* ordered Mg0.8Zn0.2O (C2/m): r²SCAN hole effective mass (harmonic mean over directions) 1.249 m0
* LuCuO2 (R-3m), -1% equibiaxial strain in (10-10): B3PW91 calculated bandgap energy 4.33 eV
* GeSbS3 (R-3): rVV10 calculated minimum direct energy gap 0.316 eV
* NiAs-type AlAs (P63/mmc), -2.4% biaxial strain in the (0001) plane: SCAN calculated bandgap energy 0.00 eV [experimental value: unstrained AlAs (F-43m): band gap 2.16 eV (298 K)]
* Hf3Mo2Pd (P4/mmm): HSE06 DOS within ~0.2 eV of E_F 0.740 states/eV per atom
* Re6AlGe (Pm-3): MACE-MPA-0 (machine-learned potential) ΔE_f 0.21 eV per atom
* LiGaSn2O6 (R3): HSE06 calculated minimum direct energy gap 3.978 eV
* In2Ga2STe3 (P3m1), -3% biaxial strain in the (0001) plane: HISS calculated minimum direct energy gap 1.733 eV
* CuInTe2 (I-42d), -1% biaxial strain in the (110) plane: PBEsol+D3 calculated bandgap energy 0.17 eV [experimental value: unstrained CuInTe2 (I-42d): band gap 1.06 eV]
* rock-salt YN: vdW-DF2 calculated bandgap energy 0.45 eV [experimental value: band gap 1.5 eV]
* CaZrGeO5 (C2/c), (001) biaxial strain, ε_∥ = +1.6%, ε_⊥ = 0: HSE06+BSE RI at 589 nm (incl. excitons) 2.005
* AlB4N5 (R3m), at 10 GPa: r2SCAN-L V/N 6.6 Å3/atom